Computed values

Within DFT (r2SCAN), orthorhombic V5Ge (Cmmm) is found to have a lattice constant a of 4.135 Å, a lattice constant b of 12.31 Å, a lattice constant c of 3.141 Å, a density of 6.801 g/cm³, a mean distance to the nearest neighbour of 2.556 Å and a shortest distance from Ge to its first shell of neighbours of 2.597 Å.
Within DFT (PBEsol), LaAgSi (I41md) (+1.2% biaxial strain in the (001) plane) is found to have a density of states within about 0.2 eV of the Fermi level of 0.821 states/eV per atom, an energy relative to the unstrained cell of 2.438 meV/atom and a mean in-plane stress, positive in tension of 1.361 GPa.
Within r2SCAN+D3(BJ)-ATM, rhombohedral Ga6Si5 (R-3c) is found to have an electron effective mass of 0.18 m_e.
SrSiO3 (Pm-3m) (-2.4% uniaxial strain along [110]) was studied in rigid-ion Morse (force field), where its volume equals 10.4 Å³/atom. Experiment gives unstrained SrSiO3 (C2/c) a volume of 14.92 Å³/atom (293 K, diffraction).